Volume: calculated and measured

NaOCN (R3m): calculated: LDA 12.92 Å³/atom; HSE06 14.48 Å³/atom; PBEsol 14.19 Å³/atom | expt.: 13.93 Å³/atom (diffraction)
Tm3Sb (P42/n): calculated: r2SCAN 28.12 Å³/atom; PBEsol 27.12 Å³/atom; r2SCAN+rVV10 27.73 Å³/atom | expt.: 27.97 Å³/atom (273 K, diffraction)
monoclinic PbTeO3: calculated: r2SCAN 18.19 Å³/atom | expt.: 17.79 Å³/atom (diffraction)
Cs3Cu2I5 (Pnma): calculated: HSE06 45.19 Å³/atom; PBE0 45.02 Å³/atom; PBE 45.8 Å³/atom | expt.: 42.61 Å³/atom (diffraction)
bixbyite Mn2O3 (Ia-3): calculated: r2SCAN 10.44 Å³/atom; PBEsol 10.32 Å³/atom; LDA 9.687 Å³/atom | expt.: 10.43 Å³/atom (diffraction); 10.44 Å³/atom (diffraction); 10.48 Å³/atom (diffraction)
trirutile CoTa2O6: calculated: PBE0 11.45 Å³/atom; r2SCAN 11.41 Å³/atom; LDA 10.93 Å³/atom | expt.: 11.43 Å³/atom (diffraction)
Sr2CuF6 (Cmce): calculated: PBE 15.55 Å³/atom; r2SCAN 14.9 Å³/atom; PBEsol 14.81 Å³/atom | expt.: 14.88 Å³/atom (diffraction)
marcasite LiO2 (Pnnm): calculated: PBE 8.908 Å³/atom; HSE06 9.39 Å³/atom; r2SCAN 8.95 Å³/atom | expt.: 9.61 Å³/atom (diffraction)
C14H12CuN2O8S2 (P-1): calculated: r2SCAN+rVV10 9.7 Å³/atom | expt.: 10.02 Å³/atom (100 K, diffraction)
Ba(OH)I·4H2O (P-1): calculated: r2SCAN+rVV10 11.93 Å³/atom | expt.: 12.17 Å³/atom (203 K, diffraction)
C13H8F2O (C2/c): calculated: r2SCAN+rVV10 9.92 Å³/atom | expt.: 10.87 Å³/atom (295 K, diffraction)
NdYbSe3 (Cmcm): calculated: r2SCAN+rVV10 26.12 Å³/atom | expt.: 25.74 Å³/atom (diffraction)